* Ga2NP [P-3m1], on the lattice of Al2NP: r2SCAN calculated band-gap energy 0.0 eV
* Ge₂SiC [P4̄m2, #115], (100) plane strained biaxially by +2%: r2SCAN c 5.251 Å, mass per unit volume 4.551 g/cm^3, mean nearest-neighbour (NN) spacing 2.165 Å, shortest Ge nearest-neighbour distance 2.096 Å, maximum first-shell bond length around germanium 2.352 Å, out-of-plane strain normal to (100) -0.893 %
* TiW₄ [C2/m, #12]: PBEsol E_f -0.1 eV atom⁻¹
* 24R-carborundum, -0.75% [112̄0] uniaxial strain: PBE volume per atom 10 Å^3/atom; vs experimental value: unstrained SiC (24-layer polytype, R3m): volume 10.37 Å³/atom (diffraction)
* Al₂ZrO₅ [Cmcm, #63], strained +1.12% in shear between [100] and [001]: r2SCAN hole effective mass (harmonic mean over directions) 1.181 m₀, total energy per atom referenced to zero strain 0.497 meV per atom, σ_shear 1.224 GPa
* zinc thioindate (ZnIn₂S₄), two-dimensional crystal, uniaxially strained by +1.5% along a shortest lattice vector: TPSS calculated band-gap energy 0.0 eV
* LaNbS₄ [Cm, #8], P = 1 GPa: LDA (remark: doubtful) density of states within about 0.2 eV of the Fermi energy 0.410 states/eV per atom
* anti-CdI2-type dititanium monoxide: r2SCAN volume per atom 12 Å^3/atom
* Ti2Sn2TeS3Se4, sheet: PBE (remark: doubtful) workfunction 5.8 eV
* Sn₂Cd₄Se₃Te₃ [P3m1, #156]: PBEsol mass per unit volume 5.336 g/cm^3, mean nearest-neighbour (NN) spacing 2.746 Å, a 4.446 Å, c 23.76 Å, average distance from the Sn site to its 4 nearest neighbors 2.989 Å
* Zr2TaMoC4 [C2/m]: r2SCAN E_f -0.7 eV atom⁻¹
* Li₂TaSbO₆ [P4/m, #83]: SCAN calculated direct band gap 2.811 eV